DFT results

* Zn2SiSe4 [Fd-3m]: DFT (LDA) volume 20.2 Å³ per atom
* HgZn2Te3 [Imm2]: AM05 volume 31.4 Å³ per atom
* CsLiZrF6 [P312]: DFT-HSE06 volume 19.0 Å³ per atom
* In4NP2As [Pm], -1% biaxial strain in the (100) plane: DFT-PBEsol volume 22.8 Å³ per atom
* Ti2VAu [P4/mmm]: vdW-DF3-opt1 volume 15.5 Å³ per atom
* delafossite CuAlO2 [R-3m], -2% uniaxial strain along [0001]: DFT (LDA) volume 9.6 Å³ per atom [observed: unstrained CuAlO2 (R-3m): volume 10.04 Å³/atom (diffraction)]
* LaYO2Te [I4mm], -2.4% biaxial strain in the (001) plane: r²SCAN+rVV10 volume 19.9 Å³ per atom
* Ir2Co8NiRu [C2]: PET-OMat-S (machine-learned potential) volume 11.9 Å³ per atom